DFT results

hexagonal YSiGe (P6/mmm), 1 + 1 superlattice by PBEsol => volume 19.9 Å³ per atom
orthorhombic CuNiO2 (Pmmm), 1 + 1 superlattice by WC => volume 10.1 Å³ per atom
tetragonal SrNiSnGe2 (I4mm) by PBEsol => volume 20.5 Å³ per atom
tetragonal ReAlSi (P4/nmm) by BLYP => volume 14.3 Å³ per atom
A15 Mo3Ge by HSE06 => volume 14.8 Å³ per atom
B4SbAsP2 (Pm), 1 + 1 superlattice by HSE06 => volume 13.5 Å³ per atom
hexagonal Fe2Co2PtNi (P6mm), 1 + 1 superlattice by PET-OMat-S (machine-learned potential) => volume 12.1 Å³ per atom
tetragonal CdTiAl2 (P4/mmm) by MACE-MPA-0 (machine-learned potential) => volume 16.8 Å³ per atom
orthorhombic CdTiAlGa (Pmmm), 1 + 1 superlattice by rev-vdW-DF2 => volume 16.8 Å³ per atom
rhombohedral PbCdSTe (R3m) by LDA => volume 30.3 Å³ per atom
RbGdSeS (P2/m) by PBEsol => volume 28.7 Å³ per atom
HfO2 (Pmn21) by PBEsol => volume 11.0 Å³ per atom; vs measured: HfO2 (P21/c): volume = 11.53 Å³/atom (diffraction)